First-principles data

Q: What does HSE06 give for AlCuNiZr (F4̄3m, #216) (+1.5% biaxial strain in the (001) plane)?
A: The density of states within about 0.2 eV of the Fermi level is 0.290 states/eV per atom, the mean Fermi velocity is 4.982 10⁵ m/s, the energy relative to the unstrained cell is 3.894 meV/atom and the mean in-plane stress, positive in tension is 2.870 GPa.

Q: What does PET-OMAD-S (machine-learned potential) give for ZnLiSeCl (R3m, #160)?
A: The volume is 21.8 Å³ per atom.

Task: estimate the MACE-MPA-0 (machine-learned potential) result for AgInCu (P2₁/m, #11).
Answer: lowest optical phonon at the zone centre (negative if imaginary) 56.48 cm⁻¹

Task: estimate the PET-OMat-S (machine-learned potential) result for GaIn₃N₂As₂ (Cmm2, #35).
Answer: bulk modulus 76 GPa

Experimentally, BN (hexagonal (layered), P63/mmc) has a smallest direct gap of 6.42 eV (film, 300 K, photocurrent excitation spectroscopy).
Task: estimate the vdW-DF-cx result for h-boron nitride (P6₃/mmc, #194).
Answer: calculated smallest direct gap 4.601 eV

Task: estimate the WC result for Zr₂N₂O (I4/mmm, #139) (remark: without LO-TO splitting).
Answer: highest zone-center phonon frequency 763 cm⁻¹

Q: What does OFR2 give for platinum dialuminide (Pnnm, #58) (on the lattice of PtSi2)?
A: The density of states within about 0.2 eV of the Fermi level is 0.386 states/eV per atom.

Task: estimate the MS1 result for SnGa₂Si₃O₁₁ (P1, #1) (remark: doubtful).
Answer: hole mass (harmonic mean over directions) 6.114 m_e